{"formula": "GaAl4Sb5", "sg": "R3m", "xc": "r2SCAN", "average volume per atom [Å3/atom]": 29.3}
{"formula": "orthorhombic BiSI", "sg": "Pnma", "experimental value": "volume = 29.62 Å³/atom (diffraction)", "xc": "PBE", "average volume per atom [Å3/atom]": 35.1}
{"formula": "2H-GaAs", "experimental value": "GaAs (F-43m): volume = 22.59 Å³/atom (diffraction)", "xc": "GFN1-xTB (tight binding)", "average volume per atom [Å3/atom]": 24.1}
{"formula": "SrCaVTaO6", "sg": "Pmmm", "xc": "PBE", "average volume per atom [Å3/atom]": 12.5}
{"formula": "triclinic ordered PbS₀.₈Te₀.₂", "sg": "P-1", "xc": "PBE", "average volume per atom [Å3/atom]": 28.7}
{"formula": "calcite-type InBO₃", "sg": "R-3c", "experimental value": "volume = 10.36 Å³/atom (296 K, diffraction)", "xc": "SevenNet-0 (machine-learned potential)", "average volume per atom [Å3/atom]": 10.9}
{"formula": "AlB3Sb2As2", "sg": "Cmm2", "xc": "PBEsol", "average volume per atom [Å3/atom]": 18.2}
{"formula": "monoclinic ordered AlP₀.₁₂₅As₀.₈₇₅", "sg": "Cm", "xc": "revPBE", "average volume per atom [Å3/atom]": 23.6}